[GGA-PBEsol] Co5Ni (P2/m, #10), (001) biaxial strain, ε = -1.5%: lattice constant a = 4.188 Å, b-axis length = 2.405 Å, unit-cell parameter c = 6.044 Å, mass per unit volume = 9.637 g/cc, mean NN distance = 2.405 Å, distance from cobalt to the closest atom in its first coordination shell = 2.405 Å
[MACE-MPA-0+D3(BJ) (machine-learned potential)] CdSn5O6 (Cm, #8), P = 10 GPa: atomic volume = 15 Å³ per atom
[r²SCAN] TiTaNbN3 (C2/c): atomic volume = 10 Å³ per atom
[GGA-PBE] HgS (P63mc): mass per unit volume = 7.130 g/cc, mean NN distance = 2.600 Å, lattice constant a = 4.248 Å, unit-cell parameter c = 13.87 Å, average nearest-neighbor distance at the 4-coordinate Hg site = 2.601 Å [measured: HgS (cinnabar, P3121): density = 8.1 g/cm³]
[GGA-PBE] Zr2NbO6 (Immm, #71) (remark: doubtful: it includes the strain energy of another functional's geometry): ΔEf = -3.0 eV per atom
[r²SCAN] hcp Hf (remark: doubtful): mean carrier speed at the Fermi energy = 4.274 10⁵ m/s
[LDA] In2S3 (R-3m, #166), lattice fixed to that of Sb2S3: incompressibility = 22 GPa [measured: unstrained In2S3 (I41/amd): bulk modulus = 57 GPa (powder, 300 K, synchrotron X-ray diffraction in a diamond anvil cell)]
[GGA-PBEsol] half-Heusler LuNiBi: Hill shear modulus = 56.46 GPa, Hill Young's modulus EH = 141.3 GPa, c11 = 185.3 GPa, c12 = 49.68 GPa, c44 = 49.93 GPa, νH = 0.252
[GGA-PBEsol] Ta5NbN6 (Cm, #8), +3% axial strain in the [100] direction: computed energy gap = 0.0 eV
[GGA-PBE] Ho4Fe4Si7 (I4/mmm): atomic volume = 16 Å³ per atom
[GGA-PBEsol] GaAlP2 (P3m1, #156), +1% axial strain in the [1-100] direction: atomic volume = 20 Å³ per atom
[GGA-PBEsol] WO3 (P-421m, #113), +1% axial strain in the [110] direction (remark: without LO-TO splitting): highest optical phonon frequency at Γ = 1032 cm-1
[PET-MAD-S 1.6 (machine-learned potential)] CsSnBrCl2 perovskite (P4/mmm, #123): min. optical phonon freq. at Γ (imag. as negative) = -42.59 cm-1
[PBE+D3(BJ)] Sb2Te3 (R-3m), +1.5% uniaxial strain along [11-20]: unit-cell parameter c = 29.64 Å, mass per unit volume = 6.582 g/cc, mean NN distance = 3.034 Å, distance from tellurium to the closest atom in its first coordination shell = 3.004 Å, largest Te–ligand distance in the first coordination shell = 3.157 Å, mean strain normal to the load axis = -0.500 % [measured: unstrained Sb2Te3 (hexagonal, R-3m): a = 4.25, c = 30.48 Å; unstrained Sb2Te3 (tetradymite, R-3m): density = 6.44 g/cm³]
[GW (G0W0@PBEsol)] rock-salt NaCl (Fm-3m), on the lattice of AgCl: computed minimum direct band gap = 8.402 eV [measured: unstrained NaCl (Fm-3m): band gap = 8.97 eV]
[GGA-PBE] InGaAs2 (P3m1, #156), (0001) biaxial strain, ε = -0.5%: atomic volume = 26 Å³ per atom
[MACE-MPA-0 (machine-learned potential)] V6PdSi (Pm-3, #200): Hill shear modulus = 71.71 GPa, Hill Young's modulus EH = 188.8 GPa, c11 = 274.0 GPa, c12 = 119.5 GPa, c44 = 68.26 GPa
[PET-OMAD-S (machine-learned potential)] Zr2TiGeO8 (Cm, #8), (100) biaxial strain, ε = +3%: atomic volume = 13 Å³ per atom
[GGA-PBEsol] Re2TeMoO12 (P4mm, #99) (remark: doubtful): mean NN distance = 1.824 Å
[MACE-MPA-0 (machine-learned potential)] In3AlGaP5 (Cm, #8): incompressibility = 78 GPa
[GGA-PBEsol] Sr2AuN (Cmcm, #63): atomic volume = 23 Å³ per atom [measured: volume = 23.61 Å³/atom (diffraction)]
[r²SCAN] Cs2NaLaCl6 (P4/mmm, #123), P = 8 GPa: effective mass of electrons = 1.10 m_0
[GGA-PBEsol] 4H-Ag, starting from the P63/mmc structure: atomic volume = 17 Å³ per atom [measured: volume = 18.04 Å³/atom (diffraction)]
[LDA] TaRuNiCo (Pmmm): net spin moment = 0.1 μB/atom